First-principles data

formula  space group  case  functional  remark  result  lab value
OSn  P2_12_12_1, #19  -  r²SCAN+D3(BJ)-ATM  -  volume 19.2 A^3/atom  OSn (P4/nmm): volume 18.13 Å³/atom (296 K, diffraction)
α-O4SrU  -  -  r²SCAN+D3(BJ)-ATM  -  computed energy gap 2.32 eV  -
C2F3Sc4  P-3m1, #164  2D form, 1 layer thick  rVV10  -  density of states N(E) averaged over approximately EF ± 0.2 eV 0.361 states/eV per atom  -
Ge2Rh3  P-3m1, #164  -  HSE06  doubtful  density of states N(E) averaged over approximately EF ± 0.4 eV 0.243 states/eV per atom  -
Bi4Ni3PdZr4  Fmm2, #42  -  SevenNet-0 (machine-learned potential)  doubtful: it includes the strain energy of another functional's geometry  mixing enthalpy with respect to Pmma ZrNiBi and Pmma ZrPdBi 25.10 meV atom⁻¹  -
Al4Pt2RhRu  P4mm, #99  -  HSE06  -  density of states N(E) averaged over approximately EF ± 0.4 eV 0.203 states/eV per atom  -
PtIn2  Fm-3m  (311) surface, 5.8 Å film  N12  doubtful: it includes the strain energy of another functional's geometry  surface formation energy 1.04 J/m^2  -
Al6IrNiRu4  P4mm, #99  V_{Ru}⁰ center (site 3 of 4), 48 atoms per supercell  r²SCAN  -  mean outward relaxation of the nearest neighbours around the defect -0.016 Å; largest displacement of a host atom 0.030 Å  -
Be2SSe4Zn3 (100) surface  I-4m2, #119  t_film = 7.6 Å  HSE06  -  computed Eg (direct) 3.185 eV  -
BrI2PZn3  Pm, #6  V_{I}⁰ center (3-fold site), 28 atoms per supercell  LDA  -  computed occupied-unoccupied gap 0.065 eV  -
InSe  Cm, #8  -  LDA  -  computed energy gap 0.17 eV  InSe (rhombohedral, R3m): band gap 1.32 eV (indirect)
CaTaIr  P4/nmm  -  BEEF-vdW  -  density of states N(E) averaged over approximately EF ± 0.2 eV 0.669 states/eV per atom  -
CaGa4O7  C2/c, #15  vanadium incorporated on the Ga sublattice (site 2 of 2), 1/8 substitution  HSE06  -  a-axis lattice constant 13.17 Å; length of lattice vector b 9.168 Å; unit-cell parameter c 5.643 Å; mean dopant-site bond length (CN = 4) 1.888 Å; change in average atomic volume 0.911 %  -
AlAsGa2Se3 (010) surface  Cm, #8  t_film = 5.8 Å  LDA  doubtful: the cell's symmetry or starting geometry may have kept it from a lower structure  CBM depth below vacuum 4.50 eV  -
BiSbZnZr6  P-6, #174  -  OFR2  doubtful: it includes the strain energy of another functional's geometry  mixing enthalpy with respect to P-62m Zr6ZnSb2 and P-62m Zr6ZnBi2 -0.073 meV atom⁻¹  -
CCuN2  Cmcm, #63  2D form, 1 layer thick  LDA  -  workfunction 5.53 eV  -
ScNbSi  P4/nmm  -  PBEsol  -  min. optical phonon freq. at Γ (imag. as negative) 158.7 cm⁻¹  -
Sc2Hf2Zr  R-3m  -  optB88-vdW  -  computed energy gap 0.00 eV  -
Al3Ga2PtSc3  P-62m, #189  Zr_{Sc} center, 1/9 substitution  MS1  -  density of states N(E) averaged over approximately EF ± 0.4 eV 0.294 states/eV per atom  -
Mg3ZnIn  C2/m  (100) surface, 10.0 Å film  PBEsol  -  average nearest-neighbor distance ⟨dNN⟩ 2.784 Å; separation of the film's two opposite outermost atomic planes 9.060 Å; shortest interatomic distance 2.503 Å  -
AuBa2ClO2  R-3m, #166  -  SevenNet-0 (machine-learned potential)  -  Voigt–Reuss–Hill shear modulus 12.03 GPa; VRH-averaged elastic modulus E 33.10 GPa; elastic stiffness constant C11 75.60 GPa; elastic stiffness constant C12 38.52 GPa; elastic stiffness constant C13 28.73 GPa; elastic stiffness constant C33 61.50 GPa  -
AlCo2Ga  -  (110)-oriented film, roughly 8 angstroms thick  optB86b-vdW  -  density of states N(E) averaged over approximately EF ± 0.2 eV 0.770 states/eV per atom  -
Se4SnTl2Zn  I-42m, #121  Bi_{Zn} center, 1/4 substitution  LDA  -  computed maximum bandgap in the neighbourhood of the Fermi energy 0.506 eV; computed occupied-unoccupied gap 0.000 eV  -
Pd14SnZr  P4/mmm, #123  -  MS-PBEl  -  density of states N(E) averaged over approximately EF ± 0.4 eV 0.997 states/eV per atom  -